Cs3MgCo2F9 in P63/mmc by DFT-r2SCAN → total magnetic moment per atom 0.4 μB per atom
β-LiAl in Fd-3m, +1.5% biaxial strain in the (001) plane by DFT-PBE → average volume per atom 16 A^3/atom
ZrTi6PtSi8 in Pm by DFT-r2SCAN → average volume per atom 15 A^3/atom
ordered VSSe0.5Te0.5 in P3m1 by PBE+D3(BJ) → average DOS within approximately ±0.2 eV of the Fermi level 0.536 states/eV per atom, spin polarisation near the Fermi level -10.21 %, maximum local spin moment 0.812 μB
ordered In0.75Ga0.25As in R3m by DFT-PBE → calculated band-gap energy 0.0 eV [expt.: In0.75Ga0.25As (alloy, F-43m): band gap 0.57 eV (12 K, band-to-band photoluminescence peak)]
NiAl7 in I4/mmm by PET-OMAD-S (machine-learned potential) → lowest q = 0 optical phonon frequency ν_opt (minus sign if imaginary) 75.65 1/cm
ordered Mg2Hf0.5Ti0.5O4 in P2221 by DFT-r2SCAN → calculated minimum direct band gap 4.114 eV
HfIn3N4 in Pm-3m by DFT-PBE → average DOS within approximately ±0.2 eV of the Fermi level 0.263 states/eV per atom
rock-salt CdTe in Fm-3m by DFT-PBEsol → average DOS within approximately ±0.2 eV of the Fermi level 0.434 states/eV per atom, ⟨vF⟩ 5.809 10⁵ m/s, Voigt–Reuss–Hill shear modulus 21.81 GPa, Young's modulus (Voigt–Reuss–Hill average) 57.99 GPa, VRH Poisson's ratio 0.329, aggregate compressional wave velocity VP 3.406 km/s [expt.: CdTe (F-43m): shear modulus 13.9 GPa (polycrystal), Young's modulus 36.5 GPa (polycrystal, 298 K, hot-pressed Irtran), longitudinal speed of sound 3.08 km/s; CdTe (zincblende, F-43m): Poisson's ratio 0.41]
Bi2Se2Te, isolated sheet, +1% biaxial strain in its plane by DFT (LDA) → ionization energy 6.1 eV
ordered AlP0.25As0.75 in Cm, on the lattice of Ga4PAs3 by rSCAN → calculated minimum direct band gap 2.070 eV
Y2Pt2AsSb in R3m by DFT-PBEsol → calculated band-gap energy 0.0 eV
ordered In0.25Ga0.25Al0.5N in P3m1, +1% biaxial strain in the (11-20) plane by DFT-PBEsol → a 3.242 Å, c lattice constant 21.34 Å, theoretical density 5.079 g/cm³, mean NN distance 1.938 Å, min. In–1NN distance 2.077 Å, distance from In to its farthest first-shell neighbor 2.192 Å
Cd4SSe3 in Pm by DFT-PBEsol → average volume per atom 27 A^3/atom
CdHg2Te3 in C2, +0.75% uniaxial strain along [100] by PBE+D4 → harmonic mean of the directional hole effective masses 0.553 mₑ
Al2AsN in Cm, -0.5% biaxial strain in the (010) plane by optB88-vdW → average DOS within approximately ±0.2 eV of the Fermi level 0.025 states/eV per atom